TiOF2 (space group P4/mmm)
functional: PBEsol
remark: doubtful
electron effective mass m*: 1.27 m_0

yttrium nickelate (space group No. 161), same cell size and shape as BiNiO3
functional: PBEsol
near-Fermi-level density of states (DOS, window half-width ≈ 0.2 eV): 0.351 states/eV per atom
spin polarization ratio near the Fermi energy: -21.86 %
maximum local spin moment: 0.513 Bohr magnetons
expt.: unstrained YNiO3 (monoclinic distorted perovskite, insulating state, P21/c): ordered moment 0.7 μB (powder, for Ni)

LiKH2Te2 (space group No. 6), uniaxially strained by +1.6% along [001], zero transverse strain
functional: optB88-vdW
harmonic mean of the directional hole effective masses: 0.807 m_0

TiHfPb2O6 (space group No. 225)
functional: SevenNet-0 (machine-learned potential)
bulk modulus B: 169 GPa

platinum(IV) selenide, free-standing 2D crystal, in-plane uniaxial ε = +0.5%, ⊥ shortest lattice translation
functional: PBEsol
calculated minimum direct band gap: 1.507 eV

GeSiO4 (space group No. 65), +1% [001] uniaxial strain
functional: mBJ
calculated minimum direct band gap: 4.529 eV

BiSbTe2 (space group No. 156), (0001) plane strained biaxially by -3.6%
functional: PBE+D3
remark: doubtful
ΔE vs. the undeformed cell: 20.48 meV/atom

Hf2GeSiO8 (space group I-4), -3% biaxial strain in the (110) plane
functional: HSE06@PBE
calculated minimum direct band gap: 6.507 eV

lead metastannate (space group No. 221), same cell size and shape as PbTiO3
functional: r²SCAN
calculated minimum direct band gap: 3.510 eV
expt.: unstrained PbSnO3 (Fd-3m): band gap 2.8 eV (powder, UV-vis diffuse reflectance)

Cd2SSe (space group No. 123)
functional: PBEsol
remark: doubtful
near-Fermi-level density of states (DOS, window half-width ≈ 0.2 eV): 0.115 states/eV per atom

cadmium dichloride (space group No. 166)
functional: rev-vdW-DF2
cell volume per atom: 25 A^3/atom
expt.: volume 24.94 Å³/atom (diffraction)

SnWO5 (space group Pmn21)
functional: SCAN
remark: doubtful: it includes the strain energy of another functional's geometry
formation energy per atom: -1.9 eV atom⁻¹